Calculated properties

At the DFT (PBEsol) level, Al$_{2}$InGa$_{3}$Sb$_{6}$ (10$\bar{1}$0) (P31m, #157) (6.6 Å film) shows an ionisation energy of 5.00 eV.
At the rev-vdW-DF2 level, a two-dimensional crystal of GeSb$_{2}$S$_{2}$Te$_{2}$ (R3m, #160) (2 layers) shows a mean nearest-neighbour (NN) spacing of 2.799 angstrom, a vertical height h between the lowest and highest atoms of 23.46 angstrom and an average spacing between neighboring layers of 13.09 angstrom.
At the DFT (PBEsol) level, MgGdGa (10$\bar{1}$0) (P$\bar{6}$2m, #189) (6.3 Å film) shows a largest local magnetic moment (spin contribution) of 7.087 μ_B.
At the HSEsol level, a neutral Sc vacancy (site 3 of 3) in Y2Sc3InN6 (Pm) (36-atom cell) (remark: doubtful: the moment doesn't fit the electron count, so bands are partly filled on this k-mesh) shows a computed maximum gap around the Fermi energy of 1.976 eV, a computed ε(lowest unoccupied) − ε(highest occupied) of 0.000 eV, a total spin magnetic moment of the cell of 2.75 μ_B and a largest local magnetic moment (spin contribution) of 0.581 μ_B.
According to r2SCAN meta-GGA, Si3Ge (P-4m2) has a shear modulus (VRH average) of 65.43 GPa, a Hill-averaged Young's modulus of 158.2 GPa, a ΔH$_{mix}$ from the Fd$\bar{3}$m end members Si and Ge of 12.39 meV/atom, a Poisson's ratio ν$_{H}$ in the Hill approximation of 0.209, a longitudinal wave velocity of the polycrystalline aggregate of 7.542 km s⁻¹ and a polycrystalline shear wave velocity of 4.574 km s⁻¹.
At the PET-OMat-S (machine-learned potential) level, the (11-20) surface of CdZnO2 (R3m) (5.1 Å film) shows a surface energy γ of 0.70 J/m^2.
According to DFT (PBEsol), NbMo$_{5}$ (010) (Cmmm, #65) (13.3 Å film) has an average DOS within approximately ±0.2 eV of the Fermi level of 0.701 states/eV per atom.
According to r2SCAN meta-GGA, a (001) surface slab of HfSi$_{2}$ (about 9 Å thick, with Ti for the outermost Hf) has an average DOS within approximately ±0.2 eV of the Fermi level of 0.368 states/eV per atom.
According to DFT (PBE), the (100) surface of NbCr3C4 (C2/m) (9.6 Å film) has a mean nearest-neighbour (NN) spacing of 1.935 angstrom, a film thickness measured between the outermost atomic centers of 8.935 angstrom and a minimum nearest-neighbour distance of 1.756 angstrom.
At the rVV10 level, a two-dimensional crystal of SnBiSbS$_{4}$ (R3m, #160) (1 layer) (remark: doubtful) shows an EA of 5.35 eV.
At the PBE+D3(BJ) level, a sheet of alpha-TiNI (Pmmn) (3 layers) shows a mean nearest-neighbour (NN) spacing of 2.271 angstrom, a vertical height h between the lowest and highest atoms of 23.54 angstrom and an average spacing between neighboring layers of 8.883 angstrom.
At the DFT-LDA level, zircon-type ScAsO$_{4}$ (I4$_{1}$/amd, #141) (remark: doubtful: it includes the strain energy of another functional's geometry) shows a ΔH$_{f}$ of -2.46 eV atom⁻¹.
At the r2SCAN meta-GGA level, Ga$_{2}$AlAs$_{3}$ (010) (Imm2, #44) (12.1 Å film) shows an ionisation energy of 5.37 eV.
According to PET-OMat-S+D3(BJ) (machine-learned potential), BiSb$_{3}$Se$_{3}$Te$_{3}$ (Cm, #8) has a mean atomic volume of 29.5 A^3/atom.
According to HSE06@PBE, the (010) surface of SnSiO4 (Cmmm) (13.0 Å film) has an ionisation energy of 8.62 eV.
According to DFT (PBE), a neutral tin-on-gold antisite defect in MgAgAs-type ScAuSn (24-atom cell) (remark: doubtful: the moment doesn't fit the electron count, so bands are partly filled on this k-mesh) has a total spin magnetic moment of the cell of 0.777 μ_B and a largest local magnetic moment (spin contribution) of 0.054 μ_B.
At the WC level, La$_{3}$TeS$_{2}$ (I4/mmm, #139) shows a mean atomic volume of 27.5 A^3/atom.
According to DFT (PBE), ordered In$_{0.75}$Al$_{0.25}$N (11$\bar{2}$0) (P3m1, #156) (8.6 Å film) has a computed lowest direct band-gap energy E$_{dir}$ of 0.671 eV.
At the DFT (PBE) level, the (001) surface of Ni2Cu3 (Immm) (12.7 Å film) (remark: doubtful) shows a magnetization M of 0.05 μB/atom.
According to DFT (PBEsol), Na$_{6}$MnCl$_{8}$ (Fm$\bar{3}$m, #225) has a lattice constant a of 11.15 angstrom, a density ρ of 2.285 g cm⁻³, a mean nearest-neighbour (NN) spacing of 2.665 angstrom and a mean Na–neighbor distance (6 nearest neighbors) of 2.795 angstrom. As measured, Na6MnCl8 (Fm-3m) has a = 11.227 Å (Mg6MnO8 type, powder, 300 K, X-ray and neutron diffraction).
At the PBE+D3(BJ) level, a two-dimensional crystal of Ta$_{2}$PdS$_{6}$ (C2/m, #12) (1 layer) shows a mean nearest-neighbour (NN) spacing of 2.408 angstrom, a vertical height h between the lowest and highest atoms of 3.675 angstrom, a lattice constant a of 3.252 angstrom and a unit cell dimension b of 18.12 angstrom.
At the DFT (PBEsol) level, La$_{4}$Zr$_{2}$SiO$_{12}$ (R$\bar{3}$, #148) shows a mean atomic volume of 12.5 A^3/atom.
According to r2SCAN meta-GGA, the (010) surface of Si2C (C2221) (3.7 Å film) has an average DOS within approximately ±0.2 eV of the Fermi level of 0.381 states/eV per atom.
According to DFT (PBEsol), NiAl$_{2}$ (11$\bar{2}$0) (P$\bar{3}$m1, #164) (11.1 Å film) (remark: doubtful) has an average DOS within approximately ±0.2 eV of the Fermi level of 0.529 states/eV per atom.
At the DFT (PBEsol) level, InGaSc$_{3}$AlN$_{6}$ (Cm, #8) shows a mean atomic volume of 13.2 A^3/atom.
At the DFT (PBEsol) level, Ti$_{5}$NbN$_{6}$ (100) (C2/m, #12) (13.5 Å film) shows a mean nearest-neighbour (NN) spacing of 2.061 angstrom, a film thickness measured between the outermost atomic centers of 12.09 angstrom and a minimum nearest-neighbour distance of 1.979 angstrom.
At the RPBE level, orthorhombic NiGe shows a mean atomic volume of 14.3 A^3/atom. In the lab, NiGe (Pnma) shows a volume of 13.40 Å³/atom (diffraction).
According to r2SCAN meta-GGA, a neutral missing aluminum atom in RuAl$_{2}$ (I4/mmm, #139) (27-atom cell, Al-rich) has a formation enthalpy of 2.90 eV.
At the MACE-MPA-0 (machine-learned potential) level, HfZrNbN$_{3}$ (P2$_{1}$/m, #11) shows a B$_{0}$ of 266 GPa.
At the DFT-LDA level, InTe (101) (I4/mcm, #140) (5.4 Å film) (remark: doubtful: it includes the strain energy of another functional's geometry) shows a surface energy γ of 0.26 J/m^2.
According to vdW-DF, tetragonal zircon BiVO$_{4}$ (110) (I4$_{1}$/amd, #141) (10.5 Å film) has an ionisation energy of 7.57 eV.
At the vdW-DF2 level, Mn$_{3}$PtNi$_{8}$ (P4/mmm, #123) shows an average DOS within approximately ±0.4 eV of the Fermi level of 0.941 states/eV per atom, a spin polarization P close to the Fermi level of -6.04 % and a largest local magnetic moment (spin contribution) of 3.329 μ_B.